Simulation summary

## K2ZrF6 in C2/c
HSE results
lattice constant a: 6.594 Å
lattice constant b: 11.55 Å
lattice constant c: 6.997 Å
measured: a = 6.566, b = 11.444, c = 6.942 Å (295 K, synchrotron powder X-ray diffraction, on the paper's own axes)

## BaTiF5 in C2/c
SCAN+rVV10 results
largest spin moment on one atom: 0.909 μB

## Sr2Pd3InSn4 in P-4m2, neutral Sn vacancy (site 3 of 3), 30-atom cell, from the pure elements
PET-OMAD-S (machine-learned potential) results
defect formation energy: 1.10 eV

## Mg15Si in P-6m2, No. 187, neutral vacancy on the magnesium sublattice (V(Mg)) (site 4 of 5), simulation box of 48 atoms
GGA-PBEsol results
density of states within about 0.4 eV of the Fermi level: 0.404 states/eV per atom

## TlMo2O2Cl7 in P-1, No. 2, neutral interstitial molybdenum (Mo(i)), simulation box of 24 atoms
WC results
remark: doubtful: the moment doesn't fit the electron count, so bands are partly filled on this k-mesh
net spin moment of the cell: 4.271 μB
largest spin moment on one atom: 1.931 μB

## MgFe6Ge4 in R-3m, (0001) surface, 19.5 Å film
GGA-PBEsol results
net moment: 0.88 μB per atom

## CdHg5Se2Te4 in Cm, No. 8, neutral antisite mercury on the selenium sublattice (Hg(Se)) (next to 4 Hg), simulation box of 36 atoms
GGA-PBEsol results
computed gap between filled and empty levels: 0.016 eV

## Pd2SbTe3 in P-3, No. 147, tin at the antimony position (Sn(Sb)), 1/6 substitution
MS-PBEl results
remark: doubtful: it includes the strain energy of another functional's geometry
substitution energy: -0.06 eV

## tellurium dioxide in P2_12_12_1, No. 19, manganese at the tellurium position (Mn(Te)), 1/8 substitution
PBEsol+SOC results
net spin moment of the cell: 2.998 μB
largest spin moment on one atom: 2.510 μB
largest orbital moment on one atom, in size: 0.024 μB

## wurtzite zinc selenide in P6_3mc, No. 186, scandium at the zinc position (Sc(Zn)), 1/24 substitution
GGA-PBEsol results
remark: doubtful: the moment doesn't fit the electron count, so bands are partly filled on this k-mesh
computed widest gap near the Fermi level: 1.366 eV
computed gap between filled and empty levels: 0.000 eV
measured: undoped ZnSe (wurtzite, P63mc): band gap 2.83 eV (300 K, direct)

## MgLaCuP2 in P3m1, No. 156
MACE-MPA-0 (machine-learned potential) results
bulk modulus: 75 GPa

## Ti5Ga3 in I4/mcm, (101) surface, 4.4 Å film
HSE results
net moment: 0.72 μB per atom